When 2H-aluminum phosphide is calculated with LDA, the electron effective mass is 0.32 m_e.

When Sr2AgO4 (I4/mmm) (+1.5% uniaxial strain along [100]) is calculated with PBE, the length of lattice vector c is 12.43 Å, the crystallographic density Dx is 5.454 g/cm3, the average nearest-neighbor distance is 2.157 Å, the min. Sr–1NN distance is 2.416 Å, the longest Sr bond length in the first coordination shell is 2.932 Å and the average lateral strain is -0.254 %.

When an atomically thin sheet of GeSSe is calculated with HSEsol (remark: doubtful: the step to a band edge, which was taken from another method's bands, may not hold here), the CBM depth below vacuum is 5.72 eV.

We ran LDA on B2 ZnTi and found that its bulk modulus B0 is 142 GPa.

When an atomically thin sheet of SnSSe is calculated with HSEsol (remark: doubtful), the VBM depth below vacuum is 6.49 eV.

When SnZnS2 (R-3m, rhombohedral) (uniaxial [0001] strain of +3%, laterally clamped) is calculated with rev-vdW-DF2, the average nearest-neighbor distance is 2.468 Å, the min. Zn–1NN distance is 2.300 Å and the longest Zn bond length in the first coordination shell is 2.300 Å.

We ran PBE+SOC on In5GaNAs5 (Cm, monoclinic) (remark: doubtful: it includes the strain energy of another functional's geometry) and found that its formation energy per atom is -0.12 eV per atom.

We ran PBE+D3 on lanthanum oxide (P6/mmm, hexagonal) and found that its ⟨ε∞⟩ is 3.664. Experimentally, La2O3 (P-3m1) has an electronic permittivity of 4 (from refractive index squared).

We ran r2SCAN on Pb3STe2 (I4/mmm) (on the lattice of Sn3STe2) and found that its average nearest-neighbor distance is 3.002 Å and its mean distance between the lead site and the 6 closest atoms is 3.107 Å.

We ran PBE on W4NbC5 (I4/mmm, tetragonal) and found that its atomic volume is 10.7 Å^3/atom.

We ran SevenNet-0 (machine-learned potential) on rutile iron(II) fluoride (P42/mnm, tetragonal) (uniaxial [001] strain of +0.5%) (remark: without LO-TO splitting) and found that its top zone-centre optical mode is 367 cm⁻¹. Measurements on unstrained FeF2 (P42/mnm) find a highest zone-centre phonon of 496 cm⁻¹ (polarized Raman scattering at room temperature).

When zinc silicon nitride (P-6m2, hexagonal) is calculated with r2SCAN+D3(BJ), the atomic volume is 11.4 Å^3/atom.

When Ti3GeO8 (Pm, monoclinic) (uniaxial [010] strain of -1%) is calculated with PBEsol (remark: doubtful), the electron effective mass is 1.76 m_e.

When IrSi2 (Fm-3m) (-1.2% uniaxial strain along [001]) is calculated with PET-OMAD-S (machine-learned potential) (remark: without LO-TO splitting), the top zone-centre optical mode is 314 cm⁻¹.

When alpha-gallium oxide (uniaxial [0001] strain of -1%) is calculated with GLLB-SC, the direction-averaged hole mass mh (harmonic mean) is 1.563 m_e.

When palladium ditelluride (P-3m1, trigonal) (pressurized to 1 GPa) is calculated with HSEsol, the calculated band gap is 0.00 eV. As measured, PdTe2 (C6, P-3m1) at ambient pressure has a band gap of 0 eV (a metal, no gap).

When TaRu11 (R32, rhombohedral) is calculated with PBEsol, the electronic DOS in a window of about ±0.4 eV centered on the Fermi energy is 0.938 states/eV per atom.

When an atomically thin sheet of GeSb2Se2Te2 (uniaxial strain of +2.25% parallel to the shortest primitive vector) is calculated with LAK (remark: doubtful), the VBM depth below vacuum is 5.73 eV.

When Sr2InSbN4 (C2/m) (-0.75% biaxial strain in the (001) plane) is calculated with PET-OMat-S (machine-learned potential), the elastic strain energy is 1.117 meV/atom and the mean in-plane normal stress in the tension-positive convention is -1.646 GPa.

We ran PBEsol+D3 on CdHgSTe (R3m) (+1.5% shear strain between [1-100] and [0001]) and found that its elastic strain energy is 0.159 meV/atom and its shearing stress is 0.131 GPa.

When indium bismuthide (R-3m, rhombohedral) is calculated with PET-OMat-S (machine-learned potential), the formation energy per atom is 0.06 eV per atom.

When Ta2NbWS8 (P2/m, monoclinic) is calculated with PET-MAD-S 1.6 (machine-learned potential) (remark: without LO-TO splitting), the top zone-centre optical mode is 449 cm⁻¹.

When lithium niobate (C2/c, monoclinic) is calculated with MACE-MPA-0 (machine-learned potential), the atomic volume is 12.6 Å^3/atom. Experimentally, LiNbO3 (R3c) has a volume of 10.55 Å³/atom (diffraction).

We ran PBEsol on inverse perovskite Sc3InC (remark: doubtful) and found that its electronic DOS in a window of about ±0.2 eV centered on the Fermi energy is 0.153 states/eV per atom.